Calculated properties

IrSb2C3O3F13 in No. 2
functional: HSE06
computed least direct gap: 5.02 eV

CoMoTeO6 in No. 18
functional: r2SCAN+U+rVV10
computed least direct gap: 3.00 eV

Ta3O6N in Cm
functional: HSE06
computed least direct gap: 3.75 eV
computed band gap with spin-orbit coupling: 3.35 eV

InGaS3 in No. 36
functional: HSE06
computed least direct gap: 2.91 eV
computed band gap with spin-orbit coupling: 2.76 eV
measured: InGaS3 (P61): band gap 2.73 eV (imaging spectroscopic ellipsometry)

MgSeO4 in No. 63
functional: HSE06
computed least direct gap: 5.48 eV
computed band gap with spin-orbit coupling: 5.36 eV

Y3NTe3 in No. 14
functional: HSE06
computed least direct gap: 1.85 eV
computed band gap with spin-orbit coupling: 1.63 eV
density: 5.56 g/cm³
energy above competing phases: 3 meV/atom

α-MnMoO4-type CrVO4
functional: HSE06
computed least direct gap: 3.86 eV
density: 3.95 g/cm³
energy above competing phases: 22 meV/atom

K4SiO4 in P21/c
functional: HSE06
computed least direct gap: 4.86 eV

BaGdAgTe3 in Cmcm
functional: HSE06
computed least direct gap: 1.70 eV
computed band gap with spin-orbit coupling: 1.20 eV

MgZnTeSe in No. 160
functional: HSE06
computed least direct gap: 2.48 eV

Sn6SiO8 in No. 186
functional: HSE06
computed least direct gap: 2.55 eV
computed band gap with spin-orbit coupling: 2.53 eV

NdVO4 in I41/amd
functional: HSE06
remark: 4f levels left out
computed least direct gap: 4.52 eV
computed band gap with spin-orbit coupling: 4.52 eV
measured: band gap 3.72 eV (zircon, single crystal, optical absorption), optical gap 3.72 eV (zircon, single crystal, 298 K, direct, optical absorption)